Computed values

Formula  Space group  measured  Method  Volume per atom [Å³ per atom]
monoclinic perovskite BiMnO3  C2/c, #15  -  vdW-DF-cx  12
Mg2Cu  Fddd, #70  volume = 18.22 Å³/atom (diffraction)  BEEF-vdW  19
YSAG (Y3Sc2Al3O12)  -  volume = 11.55 Å³/atom (diffraction)  GGA-PBEsol  12
Ni3Si  Pm-3m  -  PBE0  10
Ca2N  R-3m, #166  volume = 24.02 Å³/atom (298 K, diffraction)  rVV10  24
AlCl3  C2/m, #12  volume = 22.09 Å³/atom (diffraction)  GGA-PBE  27
monoclinic LaVO4  -  volume = 13.91 Å³/atom (diffraction)  rev-vdW-DF2  14
CsCl-type NiGa  -  volume = 12.02 Å³/atom (diffraction)  DFT-LDA  11
CeRhAs  Pnma, #62  volume = 19.92 Å³/atom (diffraction)  SCAN  20
Zr2Ga  I4/mcm  volume = 20.39 Å³/atom (diffraction)  vdW-DF-cx  20
Tb3Fe5O12  Ia-3d  volume = 12.02 Å³/atom (diffraction)  rVV10  12
orthorhombic FeSi2  -  volume = 12.54 Å³/atom (diffraction)  revPBE  13
Lu2O3  Ia-3  volume = 14.04 Å³/atom (diffraction)  PBEsol, at 300 K with vibrations, on the crystal relaxed again in that  14
olivine-type Mg2GeSe4  -  -  r2SCAN+rVV10  24
PtTe  R-3m  volume = 22.65 Å³/atom (diffraction)  MS2  22
KV2O4(IO3)3  Ima2, #46  volume = 15.30 Å³/atom (293 K, diffraction)  AM05  15